Simulation summary

Crystal	Symmetry	System	experiment	Functional	Remark	Result
chalcopyrite AgGaS₂	#122	-	-	HSE06+D3	the highest of several in any direction	LO phonon frequency at Γ 413 cm-1
diamond-cubic Ge	#227	-	zone-centre LO phonon 9.12 THz (diamond)	optB88-vdW	the same as without the splitting, since it has no polar mode	maximum phonon frequency at Γ with the non-analytical term correction 272 cm-1
CdCl2-type MnCl₂	-	-	-	optB88-vdW	-	average volume per atom 22.6 Å^3/atom
monoclinic SrCrO₄	-	-	-	r2SCAN meta-GGA	-	cohesive energy 5.31 eV per atom
LaB₄	#127	-	volume 11.21 Å³/atom (diffraction)	optB88-vdW	-	average volume per atom 11.2 Å^3/atom
NaCl-type SnTe	-	-	formation enthalpy -60.6 kJ/mol, or -0.314 eV per atom (give or take 0.043, at 298 K, by mass spectrometry of the vapour)	vdW-DF2	-	heat of formation -0.31 eV per atom
defect chalcopyrite HgGa2Se4	I-4	on the r2SCAN+rVV10 structure	smallest direct gap 1.95 eV (thiogallate, 300 K, optical)	QSGW	-	computed smallest direct gap 2.48 eV
chalcopyrite ZnGeAs₂	#122	-	band gap 1.15 eV (chalcopyrite, 300 K)	r²SCANh	-	computed bandgap energy 1.13 eV
TlCr5Se8	C2/m	-	-	vdW-DF2	-	site-resolved spin magnetic moment of Cr 2.90 μ_B
sigma-Ta₂Al	-	-	-	PET-OMATPES (a learned potential that was trained on r²SCAN), at its own relaxed structure and not DFT's	-	average volume per atom 17.0 Å^3/atom
normal spinel MgAl₂O₄	-	-	electronic permittivity 3 (from n squared)	r2SCAN meta-GGA	-	ε_∞ 2.88
OsO₄	#15	-	-	rev-vdW-DF2	-	cell length a 9.408 angstrom; length of lattice vector b 4.485 angstrom; c 8.581 angstrom; interaxial angle β 116.53 deg
zinc blende AlP	-	-	Debye temperature 687 K (300 K)	B3LYP	-	Θ_D 581 K
rock salt YbSe	-	-	a = 5.934 Å	optB88-vdW	-	cell length a 5.835 angstrom
KNbO3	Pm-3m	-	a = 4.007 Å (cubic perovskite)	rev-vdW-DF2	-	cell length a 4.006 angstrom
β-NaFeO2-type LiGaS₂	-	on the r2SCAN structure	band gap 4.15 eV	G0W0@HSE06	-	computed smallest direct gap 5.11 eV
MoPt2-type VPt₂	-	-	a = 2.724, b = 8.302 Å (X-ray powder diffraction, on the paper's own axes)	AM05	-	cell length a 2.705 angstrom; length of lattice vector b 3.773 angstrom; c 8.282 angstrom
A-type Pr2O3	P-3m1	-	Pr2O3 (P321): volume 15.40 Å³/atom (diffraction)	AM05	-	average volume per atom 15.6 Å^3/atom
alpha-As₂Te₃	#12	-	a = 14.4 Å (300 K, on the paper's own axes)	optB86b-vdW	-	cell length a 14.340 angstrom; length of lattice vector b 4.064 angstrom; c 9.868 angstrom; interaxial angle β 96.09 deg
Na₃WO₄Cl	#129	-	a = 7.518, c = 5.36 Å (293 K, diffraction)	r²SCAN0	-	cell length a 7.431 angstrom; c 5.293 angstrom
orthoferrite SmFeO3	Pnma	-	volume 11.64 Å³/atom (296 K, diffraction)	AM05	-	average volume per atom 11.4 Å^3/atom
Ba2ZnSi2O7	C2/c	-	static permittivity 7.5 (ceramic, microwave frequency)	r2SCAN meta-GGA	-	low-frequency dielectric constant 9.0
CdCl₂	#166	-	volume 24.94 Å³/atom (diffraction)	PBE0	-	average volume per atom 29.1 Å^3/atom
orthorhombic perovskite BaZrS₃	-	-	static permittivity 80 (distorted perovskite (GdFeO3 type), single crystal, impedance spectroscopy)	DFT (PBE)	-	low-frequency dielectric constant 87.6
RbPSe6	Pca21	-	a = 11.776, b = 6.858, c = 11.46 Å (293 K, diffraction, on the paper's own axes)	r2SCAN meta-GGA	-	cell length a 12.038 angstrom; length of lattice vector b 6.975 angstrom; c 11.653 angstrom
alpha-SnO	#129	-	a = 3.81, c = 4.82 Å (B10 type)	B3LYP	it relaxed far from the starting structure	cell length a 3.844 angstrom; c 6.735 angstrom
fcc Sr	-	-	a = 6.08 Å (fcc)	rVV10	-	cell length a 5.943 angstrom
cubic GaP	-	-	a = 5.45 Å (300 K)	OFR2	-	cell length a 5.439 angstrom
AlI₃	#14	-	-	B3LYP	it relaxed far from the starting structure	cell length a 14.243 angstrom; length of lattice vector b 10.312 angstrom; c 19.012 angstrom; interaxial angle β 111.42 deg
rock salt YbS	-	-	zone-centre TO phonon 199 cm⁻¹ (IR)	OFR2	-	TO phonon wavenumber at the Brillouin zone centre 237 cm-1
orthorhombic PdSe₂	#61	-	volume 21.20 Å³/atom (diffraction)	HSE06 hybrid DFT	-	average volume per atom 25.0 Å^3/atom
Ca2MgSi2O7	P-421m	-	formation enthalpy -3864.8 kJ/mol (akermanite, 298.15 K)	DFT (PBE)	-	heat of formation -2.96 eV per atom